crystal & symmetry & system & functional & remark & result & measured \\
\hline
Ti$_5$Rh$_3$ & Im$\bar{3}$m & - & PBEsol & without LO-TO splitting & highest-frequency Γ mode without LO–TO splitting 285 cm⁻¹ & - \\
mercuric hexafluorosilicate & R$\bar{3}$ & - & HSE06 & - & E$_{form}$ -2.65 eV per atom & - \\
Na2BaSiS4 & I-42m & - & SCAN & - & electron effective mass m* 0.48 m_e & - \\
BaSr$_2$Zn & I4/mmm & - & r²SCAN & - & lattice parameter a 5.777 Å; c-axis lattice parameter 21.21 Å; calculated density 3.546 g/cm^3; average nearest-neighbor distance 3.604 Å & - \\
yttrium orthoaluminate & P2$_1$/m & - & PBEsol & - & n$_∞$ (orientational average) 1.833 & YAlO3 (perovskite): refractive index = 1.94 (emission peak 347 nm) \\
Cs$_2$Rb$_2$Au$_2$AsP & Pm & - & DSH & - & computed VBM–CBM gap 2.08 eV & - \\
MgCrF6 & R-3 & - & PBEsol+SOC & - & magnetic moment 0.25 μB per atom & - \\
Nb$_2$TiSiC$_4$ & P3m1 & - & PBEsol & - & lowest zone-centre optic mode frequency (negative when imaginary) 75.27 cm⁻¹ & - \\
Y$_2$Fe$_4$Si$_3$Ge & Amm2 & - & PET-OMat-S (machine-learned potential) & - & compression modulus 133 GPa & - \\
cadmium sulphide & P4$_2$/mnm & - & r²SCAN & without LO-TO splitting & highest-frequency Γ mode without LO–TO splitting 315 cm⁻¹ & CdS (F-43m): highest zone-centre phonon = 246 cm⁻¹ (film, 4.1 nm, 100 K, in situ resonant Raman) \\
TiSnSe4 & C2/m & +2.4% biaxial strain in the (100) plane & rVV10 & - & lattice parameter a 13.42 Å; lattice constant b 3.823 Å; c-axis lattice parameter 6.939 Å; calculated density 5.253 g/cm^3; average nearest-neighbor distance 2.654 Å; shortest bond length from Sn to its first coordination sphere 2.784 Å & - \\
orthorhombic magnesium silicon nitride & - & +2.4% uniaxial strain along [100], other dimensions held & vdW-DF-cx & - & computed E$_g$ (direct) 4.452 eV & MgSiN2 (Pna21): smallest direct gap = 6.35 eV (film, optical transmittance) \\